{"formula": "Zn2Fe7O12", "sg": "I41/amd", "case": "element: Fe", "xc": "r²SCAN, contact part", "Bhf at Fe (Fermi contact term) [T]": 30.0}
{"formula": "Ni₉SiSb₂", "sg": "R-3m, No. 166", "xc": "DFT-r2SCAN", "bandwidth of hyperbolic dispersion [eV]": 0.00, "chroma √(a*² + b*²)": 10, "CIELAB lightness": 81, "a* (redness/greenness)": -1, "color coordinate b*": 10, "smallest eigenvalue of the plasma frequency tensor [eV]": 2.46}
{"formula": "MnFeAl4", "sg": "P4/mmm", "xc": "r²SCAN+rVV10", "magnetic moment per atom [μ_B/atom]": 0.00}
{"formula": "BiO2", "sg": "C2/c", "xc": "DD-r²SCANH with spin-orbit coupling", "calculated energy gap [eV]": 2.83, "observed": "optical gap 2.0 eV (at an unstated temperature)"}